Computed values

formula & symmetry & case & method & remark & result & experiment \\
\hline
AlGaFe$_{3}$ & R$\bar{3}$m & - & PBEsol & - & cell length a 4.947 angstrom; unit-cell parameter c 18.29 angstrom; mass density 6.791 g/cm3; mean distance to the closest neighbouring atom 2.474 angstrom; shortest interatomic distance d$_{min}$ 2.467 angstrom & - \\
(0 0 1) VTi$_{3}$C$_{3}$ surface & Cmcm & film 4.3 angstroms in thickness & HSE06 & - & E$_{vac}$ − E$_{F}$ 4.02 eV & - \\
Ga$_{4}$Pd$_{6}$Y & P$\bar{6}$m2 & $\mathrm{Cd_{Ga}}$ defect (9-fold site), 1-in-12 replacement & r2SCAN+SOC & doubtful: it includes the strain energy of another functional's geometry & substitution energy 1.44 eV & - \\
(0 1 0) RhSbO$_{4}$ surface & P2$_{1}$/c & film 9.2 angstroms in thickness & HSE06 & - & mean distance to the closest neighbouring atom 1.955 angstrom; film thickness measured between the outermost atomic centers 8.855 angstrom; shortest interatomic distance d$_{min}$ 1.907 angstrom & - \\
(1 0 0) UPS surface & P4/nmm & film 9.3 angstroms in thickness & PBEsol & - & magnetization M 0.73 Bohr magnetons per atom & - \\
(1 1 0) Zn$_{2}$AuTi surface & F$\bar{4}$3m & film 6.6 angstroms in thickness & r2SCAN+SOC & - & E$_{vac}$ − E$_{F}$ 4.48 eV & - \\
CdI2-type SiS$_{2}$ & - & - & rVV10 & - & average volume per atom 18.7 Å³ per atom & SiS2 (I-42d): volume 21.34 Å³/atom (diffraction) \\
Al$_{3}$AgY$_{4}$ & - & film with its surfaces parallel to the (110) planes, thickness ≈ 10 Å, Cd substituted for the outermost Al & PBEsol & - & density of electronic states g(E) within roughly 0.2 eV on either side of the Fermi level 0.883 states/eV per atom & - \\
La$_{2}$TeH$_{4}$ & R$\bar{3}$m & $\mathrm{P_{Te}}$ defect, doped with 14.3% phosphorus & mBJ & - & total spin moment per cell 1 μB; maximum local spin moment 0.335 μB & - \\
Ni$_{3}$Mg & P$\bar{4}$m2 & $\mathrm{Pd_{Ni}}$ defect (12-fold site), doped with 11.1% palladium & PBEsol & - & density of electronic states g(E) within roughly 0.4 eV on either side of the Fermi level 1.145 states/eV per atom & - \\
Mn$_{4}$WV$_{3}$ & Pmmm & - & PBEsol & - & density of electronic states g(E) within roughly 0.4 eV on either side of the Fermi level 0.764 states/eV per atom & - \\
NiCrCaAs$_{2}$ & I$\bar{4}$m2 & $\mathrm{W_{Cr}}$ defect, 1-in-5 replacement & BEEF-vdW & - & density of electronic states g(E) within roughly 0.4 eV on either side of the Fermi level 0.541 states/eV per atom; DOS spin polarization near E$_{F}$ 34.24 %; total spin moment per cell 9.747 μB; maximum local spin moment 2.511 μB & - \\
AgCNS & Pnnm & $\mathrm{Ge_{N}}$ defect, 1-in-8 replacement & PBEsol & - & total spin moment per cell 1 μB; maximum local spin moment 0.150 μB & - \\
(1 0 1) InPd$_{4}$Y$_{5}$ surface & P4/mmm & film 10.3 angstroms in thickness & PBEsol & - & mean distance to the closest neighbouring atom 2.896 angstrom; film thickness measured between the outermost atomic centers 9.501 angstrom; shortest interatomic distance d$_{min}$ 2.794 angstrom & - \\
Rh$_{2}$Co$_{3}$SrP$_{2}$ & Cm & - & optB86b-vdW & doubtful: it includes the strain energy of another functional's geometry & ΔE$_{mix}$ vs. Immm SrRh$_{5}$P$_{2}$ and Immm SrCo$_{5}$P$_{2}$ 15.01 meV atom⁻¹ & - \\
NpSeO$_{5}$ & P2$_{1}$/m & - & HISS & - & maximum local spin moment 0.834 μB & - \\